DFT results

[r²SCAN+rVV10] Cs₃Rb₃Se₂S₄ (P-62m): volume per atom = 37.9 Å³ per atom
[HSE06+D3] La₂CdSe₄ (I-42d): ΔHf = -1.83 eV atom⁻¹
[PBE0] K₄MoO₄(SO₄) (F222): bandgap calculated with the PBE0 hybrid functional = 6.26 eV
[vdW-DF-cx] LuHO (P4/nmm): calculated Eg = 1.73 eV
[DD-r²SCANH with spin-orbit coupling] LiRaSF (P4/nmm): DD-r²SCANH Eg(min. direct) − Eg(fundamental) = 0.00 eV
[r²SCAN+U] LiFeO3 (Fddd): ΔHf = -1.40 eV atom⁻¹
[DD-r²SCANH] monticellite (CaMgSiO₄) (Pnma): calculated Eg = 8.66 eV
[PBE] NaB₃O₅ (Fdd2): calculated minimum direct band gap = 4.58 eV
[PBE] NaAlI4 (P-42c): ΔHf = -0.90 eV atom⁻¹
[r2SCAN] TaMoC (P21/c): volume per atom = 13.1 Å³ per atom
[r²SCAN+U] La₆GaBr₇ (Fm-3m): volume per atom = 33.6 Å³ per atom
[HSE06] CoMnO₂ (P2₁/c): calculated minimum direct band gap = 2.10 eV, theoretical density = 4.60 g cm⁻³, energy relative to competing phases = 30 meV per atom
[r2SCAN] Rb6SrS4 (P63mc): ΔHf = -1.42 eV atom⁻¹
[r2SCAN] α-quartz GeO₂ (P3₁21), ISPIN = 1: theoretical density = 4.26 g cm⁻³, cohesion energy = 4.95 eV atom⁻¹ [experiment: GeO2 (hexagonal, P3121): cohesive energy = 4.9094 eV per atom (0 K); GeO2 (α-quartz type, P3121): density = 4.2797 g/cm³ (299 K, X-ray density)]
[PBE] K₂MgTiSe₄ (Fddd): calculated Eg = 1.61 eV
[r2SCAN] AgScS₂ (R3m), ISPIN = 1: volume per atom = 21.4 Å³ per atom
[PBE] Ta₃C₂S₂ (P-3m1), ISPIN = 1: theoretical density = 9.05 g cm⁻³, cohesion energy = 7.42 eV atom⁻¹, D(EF) = 0.40 per eV per atom
[r2SCAN] KAgY₂Se₄ (Imma): volume per atom = 26.5 Å³ per atom
[r²SCAN+U+rVV10] Tl₃MnBr₅ (C2/c): ΔHf = -1.03 eV atom⁻¹
[r2SCAN] Fe2CrVO6 (R3): ΔHf = -2.11 eV atom⁻¹
[PBE] CsKTe₃ (Pmmm): volume per atom = 42.3 Å³ per atom
[r²SCAN+rVV10] Cs2Mn4SnSb2 (I4/mmm): ΔHf = -0.33 eV atom⁻¹
[r2SCAN] K₃MnO₄ (I-42m): largest site-resolved magnetic moment = 1.47 μB, μ0M = 0.00 T, energy gain of the FM state over the most stable alternative spin configuration = -1 meV per magnetic atom
[r2SCAN] ScReZn (R3m): magnetization M = 0.00 μB per atom
[PBE] GaPO4 (Pc): volume per atom = 15.4 Å³ per atom [experiment: GaPO4 (P3121): volume = 12.60 Å³/atom (173 K, diffraction)]
[r2SCAN] CaY₂Be₃Si₃ (P-62m): ΔHf = -0.59 eV atom⁻¹
[r2SCAN] MgPt₂Bi (Fm-3m): ΔHf = -0.38 eV atom⁻¹
[PBE] C15 YIr₂: shear elastic modulus = 88.2 GPa, tensile modulus = 230 GPa
[r2SCAN] AgPdF6 (P-1): magnetization M = 0.00 μB per atom
[r2SCAN] RbNaLi₂O₂ (P4/nmm): volume per atom = 13.1 Å³ per atom
[PBEsol] PbV₂O₅ (Pmmn): frontier d-band width = 1.12 eV, dominant hopping parameter t for the frontier d bands = 0.177 eV, dimensionality of the strong-hopping network = 0.00, energy spread of the frontier d-orbital levels = 0.00 eV
[r²SCAN+rVV10] Zn₄N₂ICl (Pmn2₁): theoretical density = 5.14 g cm⁻³, energy relative to competing phases = 6 meV per atom, cohesion energy = 2.90 eV atom⁻¹